MgCoO2 in Pmn21, +2% biaxial strain in the (010) plane
functional: HSE03
largest atomic spin magnetic moment: 2.667 μB

CoCrO$_{4}$ in Pnma
functional: PBEsol
largest atomic spin magnetic moment: 0.586 μB

MoCo$_{2}$Ni in Pmm2, fixed MnCo$_{2}$Ni cell
functional: PBE
remark: doubtful
largest atomic spin magnetic moment: 1.176 μB

MnCl$_{2}$ in C2/m, (001)-plane biaxial strain: +1.2%
functional: rev-vdW-DF2
largest atomic spin magnetic moment: 4.410 μB
total energy per atom referenced to zero strain: 1.165 meV per atom
mean in-plane stress σ$_{∥}$ (positive = tensile): 0.869 GPa

NiO8Cl2, sheet, +1% biaxial strain in its plane
functional: PBEsol
largest atomic spin magnetic moment: 1.606 μB
total energy per atom referenced to zero strain: 0.072 meV per atom
mean in-plane 2D stress (positive = tensile): 0.492 N/m

ramsdellite MnO$_{2}$
functional: PBE+D3(BJ)
remark: not the ground state
largest atomic spin magnetic moment: 2.789 μB
experiment: MnO2 (P42/mnm): ordered moment = 2.34 μB (for Mn)

BaFe$_{2}$S$_{4}$ in P6$_{3}$22, +1% uniaxial strain parallel to [11$\bar{2}$0]
functional: PBEsol
largest atomic spin magnetic moment: 2.713 μB
total energy per atom referenced to zero strain: 0.273 meV per atom
uniaxial stress (tension positive): 0.387 GPa

Na2LiFe6F18 in P321
functional: r2SCAN
largest atomic spin magnetic moment: 4.190 μB